Computed values

Compound  Symmetry  Case  experiment  Method  Remark  Result
Gd₃Pd₂Tl₃  P6̄2m, #189  -  -  r2SCAN meta-GGA  -  volume 24 Å³/atom
Ti₅Si₄  P4₁2₁2, #92  (302) face  -  DFT (PBEsol)  -  work function 4.4 eV
Ti₂PdCu₂  Immm, #71  -  -  r2SCAN meta-GGA  -  bulk modulus 152 GPa
Hf3OsCu2  P-3m1  -  -  DFT (PBEsol)  -  energy of formation -0.3 eV/atom
HoAgTe₂  P4̄2₁m, #113  -  -  HSE06 hybrid DFT  4f levels left out  calculated least direct gap 1.45 eV
δ′-strontium metasilicate  -  Ag interstitial  -  r2SCAN, against HSE06's band edges  -  defect's donor level, below the conduction-band bottom 1.75 eV; defect's acceptor level, above the valence-band top 4.76 eV; defect's deepest level, from the nearer band edge 1.75 eV
dicesium trisulfide  Cmc2₁, #36  -  volume = 34.21 Å³/atom (diffraction)  r2SCAN+rVV10  -  volume 33 Å³/atom
La24In7SbO48  P1  no spin  -  r2SCANh  -  energy of formation -3.2 eV/atom